Computed values

Task: estimate the r²SCAN result for YZrFeGe₂ (space group C2/m).
Answer: volume 18 Å³/atom

Q: What does Stillinger-Weber (force field) give for coloradoite (HgTe)?
A: The volume is 34 Å³/atom.
When it is measured, the volume is 33.50 Å³/atom (diffraction).

Task: estimate the PBEsol result for Sn₄CGe₃ (space group P3m1).
Answer: volume 25 Å³/atom

Q: What does PBEsol give for La₂CoNiCu₂Si₄ (space group P4mm) (biaxial ε∥ = +3%, (110) plane)?
A: The volume is 17 Å³/atom.

Task: estimate the HSE06 result for NaKMg₂BiSb (space group Aem2).
Answer: volume 31 Å³/atom

Task: estimate the rigid-ion Morse (force field) result for Sr₄SnGeO₈ (space group Cmmm).
Answer: volume 14 Å³/atom

Q: What does SevenNet-0+D3(BJ) (machine-learned potential) give for CH₈N₄O₄Te (space group P1̄) (biaxial ε∥ = +2%, (100) plane)?
A: The volume is 10 Å³/atom.

Q: What does SOGGA give for ZnCdHg3S2Te3 (space group Pm) (+0.5% biaxial strain in the (001) plane)?
A: The volume is 29 Å³/atom.

Q: What does PBEsol give for Ni₅AuIn₂ (space group I4/mmm)?
A: The volume is 13 Å³/atom.

Q: What does MACE-MPA-0 (machine-learned potential) give for Ba₃SiO₅ (space group I4/mcm)?
A: The volume is 17 Å³/atom.
When it is measured, the volume is 16.62 Å³/atom (diffraction).

Task: estimate the PBEsol result for β-Zr (space group Im-3m).
Answer: volume 22 Å³/atom
Experiment gives Zr (Im-3m) a volume of 23.72 Å³/atom (diffraction).

Task: estimate the PBEsol result for Cd₆S₂SeTe₃ (space group C2/m).
Answer: volume 24 Å³/atom